Q: What does PET-MAD-S 1.6 (machine-learned potential) give for rhombohedral GaY₄N₅ (space group #166)?
A: The ΔHf is -1.59 eV atom⁻¹.

Q: What does DFT-PBE give for orthorhombic ordered Hf₀.₅Zr₀.₅Si (space group #65) (in the HfTiSi₂ lattice) (remark: doubtful)?
A: The Fermi velocity averaged over the Fermi surface is 5.049 10⁵ m/s.

Q: What does DFT-PBEsol give for monoclinic NbV₂TiO₈ (space group #6) (+2% equibiaxial strain in (010))?
A: The longest V–X distance (X = first-shell neighbor) is 1.978 Å and the out-of-plane strain normal to (010) is -1.323 %.

Task: estimate the LAK result for cubic AlAgCo (space group #216) (remark: not the ground state).
Answer: magnetization M 0.64 μ_B/atom

Task: estimate the DFT-PBEsol result for rhombohedral Al₂InScO₆ (space group #146).
Answer: ρ_calc 5.148 g/cm³, mean nearest-neighbor separation 1.925 Å, cell length a 5.110 Å, c lattice constant 13.25 Å and mean distance d_avg of the 6 nearest atoms from the In site 2.193 Å

Q: What does PBE+D3(BJ) give for δ-GaSe (space group #186) (+1.5% equibiaxial strain in (0001))?
A: The volume is 25.1 A^3/atom.
Measurements on unstrained GaSe (P63mc) find a volume of 24.41 Å³/atom (diffraction).

Task: estimate the DFT-PBEsol result for tetragonal ordered Sc₀.₈In₀.₂N (space group #139) (uniaxially strained by +1% along [110]).
Answer: mean strain normal to the load axis -0.231 %

Task: estimate the DFT-PBE result for tetragonal Ti₂SnSrO₆ (space group #123) (at 4 GPa) (remark: doubtful).
Answer: hole conductivity effective mass (directional harmonic mean) 0.820 m₀